First-principles data

Q: What does PBE give for a (010) slab of orthorhombic TiWAl4 intermetallic [Amm2] (9.6 Å thick film)?
A: The theoretical band gap is 0.00 eV.

Q: What does PBEsol give for tetragonal AuCuFe2Bi2 intermetallic [P-4m2]?
A: The theoretical band gap is 0.00 eV.

Q: What does PBE+D3(BJ) give for a sheet of InTe [R3m] (1 layer)?
A: The theoretical band gap is 1.61 eV.
Experiment gives InTe (P63/mmc) a band gap of 1.8 eV (film, 2 layers, scanning tunnelling spectroscopy).

Task: estimate the HSE06@PBE result for a rock salt sodium bromide(001) slab [Fm-3m] (9.1 Å thick film).
Answer: theoretical band gap 5.31 eV
In experiments on bulk NaBr (NaCl structure, Fm-3m), the band gap is 7.5 eV (approximate value).

Q: What does r2SCAN give for a Pt2Mo-type VNi2(100) slab (5.0 Å thick film)?
A: The theoretical band gap is 0.00 eV.

Task: estimate the PBE0@PBE result for a (110) slab of cubic HfSiO4 (hafnium silicate) [F-43m] (11.7 Å thick film).
Answer: theoretical band gap 3.34 eV
Experimentally, bulk HfSiO4 (amorphous) has a band gap of 6.0 eV.

Task: estimate the HSE06@PBE result for monoclinic WSeS (tungsten sulfoselenide) [C2/m].
Answer: theoretical band gap 1.44 eV
Experimentally, WSeS (P3m1) has an optical gap of 1.84 eV (film, 1 layer, photoluminescence band centre).

Q: What does HSE06@PBE give for orthorhombic InGaPAs [I212121]?
A: The theoretical band gap is 1.17 eV.

Task: estimate the PBE result for cubic sodium thioantimonate.
Answer: theoretical band gap 1.90 eV

Q: What does PBE0@PBE give for the (010) surface of GeSiO4 [Cmmm] (9.2 Å film)?
A: The theoretical band gap is 4.69 eV.

Q: What does HSE06+D3(BJ) give for the (100) surface of ZrTiO4 [Pmn21] (3.9 Å film)?
A: The theoretical band gap is 5.93 eV.
When bulk ZrTiO4 (alloy, Pbcn) is measured, the band gap is 3.65 eV (diffuse reflectance at room temperature).

Task: estimate the PBEsol result for a (110) slab of monoclinic Fe3Ni2 intermetallic [C2/m] (3.7 Å thick film).
Answer: theoretical band gap 0.00 eV